Task: estimate the transition-state theory on optB88-vdW//r2SCAN+rVV10 result for the reaction [CHO2]* + HfCp(NMe2)3 → NMe2* + [CHO2]Hf(C5H5)(NMe2)2* (HfCp(NMe2)3 = (cyclopentadienyl)tris(dimethylamido)hafnium) at a full inhibitor layer of HCOOH (bound by HCOOH + OH* → CHO2* + H2O; 6.7 per nm²), less one molecule per cell, on amorphous HfO2 with 6.7 OH/nm² (A = 1.19 nm², P = 10 Pa) (remark: not checked against measurements; from a constrained structure, not a true saddle; one patch of a glass that a learned potential made; the product can fall back, so it assumes a further step that takes 1 s; the top may be a constrained point on the way into the layer; with estimated vibrations).
Answer: log10 of the net rate per site in s⁻¹, ignoring competing reactions (150 °C) -3.3, log10 of the net rate per site in s⁻¹, ignoring competing reactions (250 °C) -6.6 and log10 of the net rate per site in s⁻¹, ignoring competing reactions (350 °C) -8.8

Q: What does rev-vdW-DF2 give for Cu(CH3C(O)CHC(CH2)O) adsorbed on Al-terminated θ-CuAl2(001)?
A: The net Bader charge on the adsorbate is -2.33 e, the work function change on adsorption (one adsorbate per 1.46 nm²) is -0.33 eV and the highest harmonic wavenumber of the adsorbate is 3095 cm-1.

Task: estimate the harmonic transition-state theory on optB88-vdW//rev-vdW-DF2 result for the reaction Ti(CH3CH(CH2)CH3)CpCl2* → Ti(CH3C(CH2)CH3)CpCl2* + H* on Al-terminated Al3Ti(110) (remark: the same calculation in rev-vdW-DF2 missed its lab check on barriers; the barrier may be too low, as DFT didn't follow the whole path).
Answer: log10 of the forward rate constant in s⁻¹ (200 °C) 6.4, log10 of the forward rate constant in s⁻¹ (300 °C) 7.5, log10 of the forward rate constant in s⁻¹ (400 °C) 8.3 and log10 of the backward rate constant in s⁻¹ (300 °C, per site at unit coverages) 10.7

Task: estimate the r2SCAN meta-GGA result for the (C_Si–Vac_Si) defect complex in zinc-blende SiGe (ordered alloy, total magnetic moment 1 μB for q = +1 and 0 μB for q = 0) (remark: the same atoms are lower as another defect; the spin is unsure; may be a broken-symmetry spin state; one charge would lose its carrier to a band).
Answer: mass-weighted displacement ΔQ between the charge states (+1/0) 3.51 amu^½ Å and largest displacement of an atom between the charge states (+1/0) 0.22 Å

Q: What does optB88-vdW//r2SCAN+rVV10 give for the reaction [C4H10O3Si]H* + MoO2Cl2 → [C4H10O3Si]MoO2Cl* + HCl at a full inhibitor layer of butyltrihydroxysilane (bound by Si(nBu)(OH)3 + NH2* → SiC4H11O3* + NH3; 3.4 per nm²), less one molecule per cell, on amorphous Si3N4 with 4.3 NH2 and 4.3 NH per nm² (1.16 nm² cell) (remark: not checked against measurements; its edge-sharing tetrahedra may be unusually reactive; one patch of a glass that a learned potential made; the reference layer relaxed to a lower form; the slab has a lower form)?
A: The transition-state energy (relative to the separated reactants) is -0.27 eV, the activation barrier (from the adsorbed state) is 1.08 eV, the reaction energy (from the separated reactants to the adsorbed products) is -0.48 eV and the reaction energy (from the separated reactants to the separated products) is -0.38 eV.

Task: estimate the r2SCAN molecular dynamics result for the recoil ejection of OH from the surface of hydroxylated α-Al2O3(0001), with 15.3 bridging OH per nm² (OH launched as a whole with 8.56 eV along the outward normal, its O having 2 bonds to surface Al and lying 0.86 Å below the outermost atom, 1.37 nm² surface cell, T = 0 K, single trajectory) (remark: the fragment may still share charge with the slab where its flight was stopped).
Answer: force pulling the OH back (at 5.57 fs) 2.82 eV/Å, force pulling the OH back (at 11.6 fs) 2.44 eV/Å, force pulling the OH back (at 17.11 fs) 2.01 eV/Å, force pulling the OH back (at 24.38 fs) 1.53 eV/Å, force pulling the OH back (at 32.21 fs) 1.17 eV/Å and force pulling the OH back (at 39.7 fs) 0.93 eV/Å

Task: estimate the r2SCAN on r2SCAN+rVV10 geometries result for an S atom (bonded to H and C, and to Co of the surface) of intact adsorbed MeSH on bare CoSi2(111) slab whose topmost trilayer is Si–Co–Si (at a coverage of 0.91/nm²).
Answer: Bader charge of S (ground state) 0.03 e, Bader charge of S (with the core hole, counting its charge) -0.14 e and adsorbate's gain of Bader electrons with the core hole (which overstates the charge transfer) 0.66

Task: estimate the PBE0-D3(BJ)//ωB97X-D3(BJ) result for the Ga(C2H5)2(CH3)···Al(C2H5)(CH3)2 product complex formed by gas-phase ligand exchange between Ga(C2H5)3 and Al(CH3)3 (total electron spin 0) (remark: not checked against measurements).
Answer: enthalpy at 298 K relative to the separated reactants -67.0 kJ/mol

Q: What does r2SCAN meta-GGA give for an In atom (bonded to 5 O and 1 H; to 5 O without the defect; 1.84 Å from the defect) at interstitial H (charge -1; as H on metal; nearest metals Zn at 1.7 Å, In at 1.8 Å, Zn at 2.5 Å, In at 2.8 Å and Zn at 3.3 Å) in amorphous indium zinc oxide with an atomic In:Zn ratio of 1:1 (remark: such values missed their lab check, which had only other elements; a learned potential made the glass; usually not the lowest form at this charge)?
A: The quadrupole coupling C_Q of ¹¹⁵In is 318 MHz and the field-gradient asymmetry η is 0.69.

Q: What does rev-vdW-DF2//r2SCAN+rVV10 give for the reaction Hf(OtBu)4 → C16H35HfO4* + H* (by C-H scission; Hf(OtBu)4 = tetrakis(tert-butoxo)hafnium) at a full inhibitor layer of bis(dimethylamino)dimethylsilane (bound by SiMe2(NMe2)2 → SiC4H12N* + C2H6N*; 1.3 per nm²), less one molecule per cell, on bare W(110) (1.48 nm² cell) (remark: not checked against measurements; crowded by its periodic images)?
A: The activation barrier (from the adsorbed state) is 0.68 eV.

Task: estimate the HISS result for defect complex of an oxygen vacancy and an added hydrogen atom near the a-SiO2/a-InGaZnO4 heterointerface (model 2) (6.6 Å into the a-InGaZnO4 from interface 1) (remark: one site in one model; shallow levels aren't counted; the passivant doesn't stay bonded at the defect; includes a wider rearrangement of the stack; its depth differs with its charge).
Answer: stable charge across the gap of amorphous InGaZnO4 3 e

Task: estimate the rev-vdW-DF2 result for the reaction Mo((CH3)3CN)2Cl2* → Mo((CH3)3CN)2Cl* + Cl* on Mo(110) (remark: this method puts whole depositions too far uphill).
Answer: reaction energy (each species adsorbed separately) -0.16 eV

Q: What does PBE0-D3(BJ)//ωB97X-D3(BJ) give for gaseous Ru(MeCp) (name: (methylcyclopentadienyl)ruthenium)?
A: The vertical ionization energy is 5.60 eV.

Task: estimate the rev-vdW-DF2 result for the surface reaction PH(ads) → H(ads) + P(ads) on Si-terminated t-MoSi2(112), t = tetragonal (remark: not checked against measurements; the surface itself rearranges).
Answer: reaction energy (each species adsorbed separately) -0.80 eV

Q: What does rev-vdW-DF2//r2SCAN+rVV10 give for initially bare (100)-oriented MgO after a surface uptake of 0.7 × 10¹⁴ HF/cm² (A = 1.41 nm² per surface cell)?
A: The shift of the vacuum level from the unmodified surface (against the potential deep in the slab) is 0.50 eV.

Q: What does DFT (PBEsol) give for Cr-substituted m-phase Hf0.5Zr0.5O2 (P21/c) with a Cr cation fraction of 18.8% and a compensating O-vacancy fraction of 4.69% (no applied stress, one SQS realization with cell contents Hf13Zr13Cr6O61) (remark: not checked against measurements)?
A: The shortest edge of the pseudocubic cell is 5.087 Å, the middle edge of the pseudocubic cell is 5.103 Å and the longest edge of the pseudocubic cell is 5.256 Å.

Task: estimate the r2SCAN meta-GGA result for an O atom (bonded to 4 In; 3.27 Å from the defect) at an O vacancy (charge 0; the missing O was bonded to 3 In; nearest metals In at 1.7 Å, In at 2.0 Å, In at 2.1 Å, In at 3.7 Å and In at 3.7 Å) in amorphous indium gallium oxide with an atomic In:Ga ratio of 3:1 (remark: such values missed their lab check; a learned potential made the glass; the structure isn't a minimum in HSE06; it may ionize in a larger cell).
Answer: quadrupole coupling C_Q of ¹⁷O 0.60 MHz and field-gradient asymmetry η 0.56

Q: What does ωB97M-V//ωB97X-D3(BJ) give for CF3⁻ formation from Sb(CF3)Cl2 by gas-phase DEA with loss of neutral SbCl2 (remark: not checked against measurements)?
A: The thermochemical threshold energy at 0 K is 0.47 eV.

Q: What does HSE06-D3(BJ)//r2SCAN+rVV10 give for the reaction F* + RuO4 → RuO4F* (bound by one of its O in the place of that F) on SiO2 (amorphous, 4.1 surface F per nm²) (slab cell with a surface area of 1.45 nm²) (remark: not checked against measurements; one patch of a glass that a learned potential made; the product is barely a minimum; the slab has a lower form)?
A: The reaction energy (from the separated reactants to the adsorbed products) is 1.12 eV.

Task: estimate the r2SCAN meta-GGA result for an O vacancy holding two H in amorphous InGaZnO4 (cooled at 3 K/ps) (Fermi level at the conduction band minimum, against ½O2 and ½H2) (remark: a learned potential made the glass; not checked against measurements).
Answer: standard deviation over sites of the formation energy (charge +2) 0.42 eV and standard deviation over sites of the formation energy (charge 0) 0.43 eV

Task: estimate the DFT (PBEsol) result for sphalerite-structure Al0.75Sc0.25N:In (8.33 at.% of cations) (no applied stress, one SQS realization with cell contents Al32Sc12In4N48) (remark: the same calculation in HSE06 missed its lab check).
Answer: calculated band gap (counting any defect levels) 2.88 eV

Q: What does r2SCAN meta-GGA give for an O atom (bonded to 4 In; 3.19 Å from the defect) at an O vacancy holding one H (charge +1; as H on metal; the missing O was bonded to 1 In, 2 Ga and 1 Zn; nearest metals Ga at 1.8 Å, In at 2.0 Å, Ga at 2.5 Å, Zn at 2.6 Å and Ga at 3.7 Å) in amorphous 1:2:1 indium-gallium-zinc oxide (remark: not checked against measurements; a learned potential made the glass; without the cell's charged background, about 0.2 eV higher per unit of positive charge; with the core hole its sign may differ)?
A: The initial-state O 1s binding-energy shift (relative to its element's mean in the defect-free film) is 0.14 eV and the initial-state O 1s binding-energy shift (relative to the same atom without the defect) is 0.16 eV.

Q: What does r2SCAN meta-GGA give for rock-salt TiC?
A: The lattice constant a is 4.328 Å.
As measured, it has a = 4.33 Å.

Q: What does r2SCAN meta-GGA give for the N_i defect in AlN (charge -3, atom: Al with 5 N at 1.85 to 2.05 Å, 2.0 Å from the defect)?
A: The Bader charge of Al (ground state) is 2.42 e and the change in the Bader charge of Al (from the perfect crystal) is 0.02 e.